Computed values

DFT-HSE06 gives WPt5 intermetallic (space group P-62m, no. 189) (at p = 4.5 GPa) (remark: without LO-TO splitting) a top zone-centre optical mode of 196 1/cm. DFT-PBEsol predicts that germanium(IV) sulfide (space group Fdd2, no. 43) (shear strain of +4.5% between the [001] and [010] directions) has an E(ε) − E(0) of 0.983 meV per atom and a shear stress σs of 0.249 GPa. PET-OMat-S (machine-learned potential) predicts that Pd4InGa3Sn4 intermetallic (space group P-43m, no. 215) has a VRH shear modulus G of 12.22 GPa, a Hill Young's modulus EH of 34.74 GPa, a highest phonon frequency at q = 0 for the cell used in the calculation of 175.9 1/cm, an E_mix (ref. PdInSn and PdGaSn, both F-43m) of 4.070 meV per atom, a ν_VRH of 0.422 and a polycrystalline longitudinal sound velocity of 3.373 km/s. DFT-PBEsol gives K4AgCl5 (space group R-3m) a static εr of 6.5. rVV10 gives nickel(II) selenide (space group R-3m, no. 166) (at the lattice parameters of NiTe) (remark: without LO-TO splitting) a top zone-centre optical mode of 253 1/cm. DFT-PBEsol gives Pd2Ag2Zn (space group I4/mmm) a lowest optical-branch frequency at the BZ center (negative for an imaginary mode) of 90.71 1/cm. In experiments on unstrained Ti3Al (P63/mmc), the band gap is 0 eV (metallic, no gap). PBEsol+DMFT predicts that trititanium aluminide (space group Pm-3m, no. 221) (at the lattice parameters of Ti3In) has a calculated E_gap of 0.00 eV. vdW-DF gives V2MoFe (space group Fm-3m) (remark: without LO-TO splitting) a top zone-centre optical mode of 257 1/cm. DFT-HSE06 predicts that the tin lead silicide Sn4PbSi3 (space group R3m, no. 160) (at the lattice parameters of Sn4GeSi3) (remark: without LO-TO splitting) has a top zone-centre optical mode of 480 1/cm. DFT-PBEsol gives the potassium bismuth selenide KBiSe2 (space group R3m, no. 160) (at p = 3 GPa) (remark: without LO-TO splitting) a top zone-centre optical mode of 172 1/cm. PET-OMat-S (machine-learned potential) predicts that SnGeSi2O8 (space group Cmmm) has a lowest optical-branch frequency at the BZ center (negative for an imaginary mode) of 147.9 1/cm, an average lattice thermal conductivity at room temperature of 20.60 W/(m K) and an isotropic average of the lattice thermal conductivity tensor at room temperature in the absence of isotopic disorder of 21.28 W/(m K). DFT-r2SCAN predicts that Ti2RhAl3 intermetallic (space group P3m1, no. 156) has a theoretical density of 4.882 g cm⁻³, an average nearest-neighbour interatomic distance of 2.677 angstrom, a lattice parameter a of 2.898 angstrom, a lattice parameter c of 13.08 angstrom and an average nearest-neighbor distance at the 12-coordinate Rh site of 2.725 angstrom. Measurements on unstrained SrCl2 (Fm-3m) find a band gap of 7.5 eV (Cl K and L2). GW (G₀W₀@r²SCAN) gives fluorite-type strontium chloride (space group Fm-3m, no. 225) (uniaxial [110] strain of -1.6%) a calculated E_gap of 7.87 eV. BLYP predicts that MgIn2Se4 (space group P-42m) has a mean atomic volume of 31.6 Å^3/atom. PET-OMat-S (machine-learned potential) predicts that SrMgMnPt2 (space group I-4m2) (remark: not the ground state) has a lowest optical-branch frequency at the BZ center (negative for an imaginary mode) of 86.25 1/cm. DFT-PBEsol predicts that Cd3Se2Te (space group P3m1) (+1.5% biaxial strain in the (0001) plane) has a mean atomic volume of 30.6 Å^3/atom.